Formula, Symmetry, Case, Functional, Result, experiment
D03 triiron silicide, -, -, DFT-r2SCAN, volume per atom 11.1 Å3/atom, volume 11.24 Å³/atom (diffraction)
orthorhombic AuSi₃Tm₂, Imm2, -, DFT-r2SCAN, volume per atom 19.1 Å3/atom, -
α-MoO3, Pnma, -, DFT-r2SCAN, density ρ 4.60 g/cm3; energy above the convex hull of competing phases 28 meV per atom; E_coh 5.58 eV atom⁻¹, "density 4.69 g/cm³ (orthorhombic), cohesive energy 5.5367 eV per atom (rhombic, 0 K)"
Yb3Lu4O9, C2/m, -, DFT-HSE06, theoretical direct gap Eg^dir 1.19 eV; density ρ 10.26 g/cm3; energy above the convex hull of competing phases 48 meV per atom, -
monoclinic gallium trichloride, P2₁/c, NSP calculation, r²SCAN+rVV10, theoretical Eg 4.58 eV, -
orthorhombic Fe₃O₅Sr, Cmcm, -, r²SCAN+U, density ρ 5.48 g/cm3; energy above the convex hull of competing phases 31 meV per atom, -
tetragonal CMn₂, I4₁/amd, -, DFT-r2SCAN, maximum on-site magnetic moment 3.04 μ_B; magnetisation μ0M 0.00 T; absolute spin polarisation at the Fermi level 0.0 %; energy gain of the FM state over the most stable alternative spin configuration -16.5 meV per magnetic atom, -
ZrTi3Sb4, P-3m1, -, DFT-r2SCAN, net magnetic moment μ 0.00 Bohr magnetons per atom, -